{"formula": "2H-WSe2", "sg": "P63/mmc", "case": "-1.2% biaxial strain in the (0001) plane", "measured": "unstrained WSe2 (P63/mmc): volume 20.15 Å³/atom (diffraction)", "xc": "PET-OMAD-S+D3(BJ) (machine-learned potential)", "mean atomic volume [A^3/atom]": 18}